Calculated properties

At the DFT-PBEsol level, Hf4NbCrN6 [Amm2] (remark: doubtful: two programs disagree under PBEsol) shows a magnetic moment per atom of 0.22 Bohr magnetons per atom.

At the DFT-PBEsol level, LaMnC2 [P41, no. 76] shows a magnetic moment per atom of 0.50 Bohr magnetons per atom.

According to DFT-PBEsol, Ti6CoZn [I4/mmm, no. 139] has a magnetic moment per atom of 0.09 Bohr magnetons per atom.

At the AM05 level, Co2In [P63/mmc] shows a magnetic moment per atom of 0.85 Bohr magnetons per atom.

According to DFT (r2SCAN), NbCo2Ge [Fm-3m, no. 225] has a magnetic moment per atom of 0.75 Bohr magnetons per atom.

According to DFT-PBEsol, CsMnFeO6 [P312] has a magnetic moment per atom of 0.39 Bohr magnetons per atom.

According to PBEsol+SOC, NbCo4Ti5 [P4/mmm, no. 123] (P = 9 GPa) has a magnetic moment per atom of 0.00 Bohr magnetons per atom.

At the hybrid DFT (HSE06) level, MoVPt2S8 [P2] (on the lattice of MoVPt2Se8) (remark: doubtful) shows a magnetic moment per atom of 0.08 Bohr magnetons per atom.

At the DFT (r2SCAN) level, Ta2Mn3Al [P4/mmm, no. 123] shows a magnetic moment per atom of 0.86 Bohr magnetons per atom.

According to DFT (r2SCAN), Fe8Pt6CoPd [P-1, no. 2] (P = 15 GPa) has a magnetic moment per atom of 1.83 Bohr magnetons per atom.

At the PBEsol+SOC level, MgMnTeO6 [P312, no. 149] (P = 8 GPa) (remark: not the ground state) shows a magnetic moment per atom of 0.33 Bohr magnetons per atom.

At the vdW-DF2 level, AcRuCoO6 [P312] (-3% biaxial strain in the (10-10) plane) shows a magnetic moment per atom of 0.22 Bohr magnetons per atom.

At the PBEsol+SOC level, URuGa5 [P4/mmm] (remark: not the ground state) shows a magnetic moment per atom of 0.15 Bohr magnetons per atom.

At the DFT (r2SCAN) level, BeMnSe2 [I-42d, no. 122] shows a magnetic moment per atom of 0.00 Bohr magnetons per atom.

At the DFT (r2SCAN) level, Na2NiSnO4 [P2/m, no. 10] (moments aligned in the same direction) shows a magnetic moment per atom of 0.25 Bohr magnetons per atom.

According to WC, ReCo3 [P63/mmc, no. 194] has a magnetic moment per atom of 0.08 Bohr magnetons per atom.

According to hybrid DFT (HSE06), TiWMoCo [Imm2, no. 44] (uniaxially strained by +1% along [010], zero transverse strain) has a magnetic moment per atom of 0.38 Bohr magnetons per atom.

At the hybrid DFT (HSE06) level, LaMn2Sn2N [Cmmm, no. 65] shows a magnetic moment per atom of 0.00 Bohr magnetons per atom.

According to TASK, Mg4MnCd3S4Te4 [Cm, no. 8] has a magnetic moment per atom of 0.31 Bohr magnetons per atom.

According to HISS, MnCoGe [P63/mmc] (-1.5% uniaxial strain along [11-20]) has a magnetic moment per atom of 1.50 Bohr magnetons per atom. Experimentally, MnCoGe (hexagonal Ni2In-type, P63/mmc) has a saturation moment per atom of 0.9267 μB (literature measurement).

At the WC level, VAu3 [Pm-3m, no. 221] (moments at tetrahedral angles) shows a magnetic moment per atom of 0.00 Bohr magnetons per atom.

According to vdW-DF2, Na3RhO4 [I4/mmm] has a magnetic moment per atom of 0.25 Bohr magnetons per atom.

At the AM05 level, Co2O [Pnnm, no. 58] shows a magnetic moment per atom of 1.34 Bohr magnetons per atom.

At the MVS level, CrSi2 [P4/mmm, no. 123] (remark: not the ground state) shows a magnetic moment per atom of 0.61 Bohr magnetons per atom.

At the hybrid DFT (HSE06) level, Au2Co2TeO6 [C2/m] shows a magnetic moment per atom of 0.55 Bohr magnetons per atom.

According to rev-vdW-DF2, V2Zr2S5Se3 [Pm, no. 6] has a magnetic moment per atom of 0.17 Bohr magnetons per atom.

According to MS-B86bl, V2MoSe6 [P-6m2] has a magnetic moment per atom of 0.22 Bohr magnetons per atom.

At the DFT-PBEsol level, SrMnIn3 [Pm-3m, no. 221] (uniaxial [001] strain of +2%) shows a magnetic moment per atom of 0.00 Bohr magnetons per atom.

At the r2SCAN+D3(BJ) level, VWS3Se [R3m, no. 160] (using the NbWS3Se cell parameters) shows a magnetic moment per atom of 0.16 Bohr magnetons per atom.

According to MS0, CrAu4 [C2/m] has a magnetic moment per atom of 0.00 Bohr magnetons per atom.

According to PBE0, α-MnMoO4-type CrVO4 [C2/m] has a magnetic moment per atom of 0.50 Bohr magnetons per atom.

According to hybrid DFT (HSE06), MnRhCl6 [C2, no. 5] (magnetic moments in a 120° spiral) has a magnetic moment per atom of 0.00 Bohr magnetons per atom.